compound & space group & case & functional & remark & result & experimental value \\
\hline
WMoS₂Se₂ & Cm & -1.5% equibiaxial strain in (100) & GFN1-xTB (tight binding) & doubtful: it relaxed to a cell whose proportions differ from the given one's by over 8% & calculated band gap 1.30 eV & WMoS2Se2 (alloy, P63/mmc): optical gap = 1.74 eV (nanostructure, UV-Vis absorbance) \\
ordered Ga₀.₅Al₀.₅N & Pmn2₁ & -3% equibiaxial strain in (100) & PW91 & - & electron effective mass 0.28 electron masses & - \\
MnFe2PdNi8 & P4mm & +1.5% uniaxial strain along [001] & LAK & - & density of states within about 0.4 eV of the Fermi level 0.450 states/eV per atom; spin polarisation near the Fermi level -43.23 %; largest spin moment on one atom 3.744 μB & - \\
LaYGa₂O₆ & P4/mmm & - & MACE-MPA-0 (machine-learned potential) & - & elastic constant C44 93.61 GPa; Poisson's ratio (Hill average) 0.285; longitudinal speed of sound in a polycrystal 6.877 km/s; transverse speed of sound in a polycrystal 3.768 km/s; elastic Debye temperature 551.6 K & - \\
2H-tungsten diselenide & P6₃/mmc & -2.25% (0001) biaxial strain, out-of-plane dimension fixed & GFN1-xTB (tight binding) & - & energy relative to the unstrained cell 12.77 meV/atom; mean in-plane stress, positive in tension -5.034 GPa & - \\
SrH₂ (strontium hydride) & Fm-3m & - & r²SCAN & - & formation energy -0.63 eV per atom & SrH2 (Pnma): formation enthalpy = -176.6 kJ/mol (combustion or solution calorimetry) \\
Bi₃SbS₃Te₃ & - & freestanding sheet, +2% equibiaxial in-plane strain & PBE & doubtful & electron affinity 5.13 eV & - \\
ReSeTe & - & sheet & vdW-DF & - & density of states within about 0.2 eV of the Fermi level 0.838 states/eV per atom; mean in-plane Young's modulus of the sheet 14.72 N/m & - \\